Simulation summary

r2SCAN gives tetragonal Li2CuSi2 (space group I4_1/amd) an electron-phonon resistivity at 300 K along the direction of highest conductivity of 10.25 μΩ·cm, a resistivity anisotropy ρ_max/ρ_min of 1.52, a phonon-limited resistivity at 77 K from the Ziman formula (r2SCAN) of 0.94 μΩ·cm, a r2SCAN phonon-limited TCR at 300 K of 0.42 % per K, a Drude mean free time of electrons at 300 K from the r2SCAN functional of 16.2 fs and a ħω_p (r²SCAN) of 5.11 eV.

HSE06 predicts that InSnF3 (space group Cm) has a calculated band gap of 3.72 eV.

r2SCAN predicts that cubic LuFeSn (space group F-43m) has a calculated band gap of 0.00 eV.

r2SCAN predicts that Th5Ge3 (space group P63/mcm) has an rms group velocity of electrons at the Fermi energy of 3.93 10⁵ m/s.

r2SCAN predicts that hexagonal ZrF3 (space group P6_3/mcm) has a photon-energy span of the optically clear window above the lowest-lying plasmon mode of 4.08 eV, a width of the photon-energy range with indefinite permittivity of 3.34 eV, a chroma C* of 1, a CIE L* of 66, a redness (a*) of 0.00 and a b* component in CIE L*a*b* color space of 1.

r2SCAN gives orthorhombic LiZnVO4 (space group Cmcm) a formation energy of -2.24 eV atom⁻¹.

r2SCAN gives hexagonal NaMgGa4 (space group P-6m2) a magnetization M of 0.00 μ_B/atom.

PBEsol gives tetragonal SrCo2GeSi (space group I4mm) an electron-phonon resistivity at 300 K along the direction of highest conductivity of 12.72 μΩ·cm, a resistivity anisotropy ρ_max/ρ_min of 1.68, a phonon contribution to the electrical resistivity at 77 K (Ziman formula) of 2.67 μΩ·cm, a phonon-limited TCR at 300 K of 0.37 % per K, a τ_Drude(300 K) of 22.0 fs and a PBEsol plasma energy of 3.58 eV.

r2SCAN+rVV10 predicts that Hg2BO3 (space group C2) has a cell volume per atom of 15.5 Å³/atom.

r2SCAN gives monoclinic Li4Ge5O12 (space group C2/c) a magnetization M of 0.00 μ_B/atom.

r2SCAN predicts that orthorhombic RaHgTeS (space group Cmc2_1) has a calculated band gap of 1.22 eV.

HSE06 gives trigonal NaLiMnSe2 (space group P3m1) a calculated band gap of 2.96 eV.

r2SCAN+rVV10 gives orthorhombic SnICl (space group Pnma) an electron effective mass for density of states calculations of 1.432 m_0, a smallest principal value of the conduction-band effective mass tensor of 0.25 m_0, a maximum directional electron effective mass of 2.71 m_0, an energy separation to the next conduction band at the CBM of 0.03 eV, a density of states effective mass of holes m_dh of 3.866 m_0 and a hole effective mass in the lightest direction of 0.688 m_0.

r2SCAN+U, harmonic predicts that orthorhombic CdTiO3 (space group Pnma) has a r2SCAN+U frequency of the lowest zone-center optical mode (imaginary reported as negative) of -60 1/cm, a r2SCAN+U maximum zone-center phonon frequency without the nonanalytic correction of 779 1/cm, a lowest phonon frequency at cell-doubling wave vectors (r2SCAN+U, negative if imaginary) of 35 1/cm, a lowest phonon frequency ω_min in r2SCAN+U (negative if imaginary, otherwise set to 0) of -60 1/cm and a highest r2SCAN+U phonon frequency of 779 1/cm. In the lab, CdTiO3 (R-3) shows a highest zone-centre phonon of 694 cm⁻¹ (powder, Raman spectroscopy).

Boltzmann equation in PET-MAD (on a structure that the potential relaxed and DFT didn't) predicts that trigonal CaZn2As2 (space group P-3m1) (temperature: 300, grain: 50) has a mean free path above which phonons carry half of the heat at 300 K (Boltzmann transport, machine-learned potential) of 35.0 nm and a direction-averaged κ_L for 50 nm grains at 300 K from the phonon BTE with an MLIP of 2.5 W/mK.

PBEsol with the coupling to phonons predicts that tetragonal SrCaPd2H4 (space group P4/mmm) has a Sommerfeld coefficient of 6.44 mJ/(mol K²).

r2SCAN+rVV10 predicts that tetragonal LuOI (space group P4/nmm) has a cell volume per atom of 22.5 Å³/atom. Measurements on it find a volume of 22.80 Å³/atom (293 K, diffraction).

r2SCAN gives trigonal Sr2LaNi (space group P-3m1) a maximum local magnetic moment of 0.10 μ_B and a volume magnetization μ_0M of 0.05 T.

r2SCAN gives hexagonal K2GeCl6 (space group P6_3mc) an ion-clamped dielectric constant of 2.84, a frequency of the softest optical mode at the Brillouin-zone center of 3 1/cm, a maximum phonon frequency ω_max at Γ (with NAC) of 341 1/cm and a mean polar phonon frequency of 80 1/cm.

r2SCAN+D4 predicts that 2H-MoTe2 has a cell volume per atom of 25.9 Å³/atom. In the lab, it shows a volume of 24.96 Å³/atom (diffraction).

HSE06 predicts that trigonal Si2S3 (space group P-31m) has a calculated minimum direct band gap of 3.81 eV.

Boltzmann transport at a constant relaxation time (r2SCAN's bands fitted to HSE06's, with spin-orbit coupling) predicts that monoclinic Ti3Se2S4 (space group C2/m) (temperature: 600, bands: hse06, doping: 21) has a thermopower at 600 K for hole doping of 10²¹ cm⁻³ within the constant scattering time approximation of 43 uV/K, a conductivity mass for p-type doping of 10²¹ cm⁻³ at 600 K of 0.47 m_0, a Fermi surface complexity factor at a hole concentration of 10²¹ cm⁻³ and 600 K of 1.9, a power factor S²σ at optimal hole doping at 600 K for a relaxation time of 10 fs of 19.5 μW/(cm K²), a (S²σ)_max for hole doping along the highest-PF axis (CRTA, τ = 10 fs, T = 600 K) of 29.2 μW/(cm K²) and a p-type PF_best/PF_worst at 600 K and the optimal doping for the best axis of 30.1.

r2SCAN, of the electrons alone, at long wavelengths predicts that trigonal CaAs2O6 (space group P-31m) has a refractive index anisotropy (Δn) of 0.170 and a RI of 1.832. Measurements on it find a refractive index of 1.629 (at 589 nm, least principal value).

anisotropic Eliashberg theory in r2SCAN gives tetragonal Li3Al (space group I4/mmm) a r2SCAN superconducting critical temperature from the anisotropic Eliashberg equations of 1.8 K.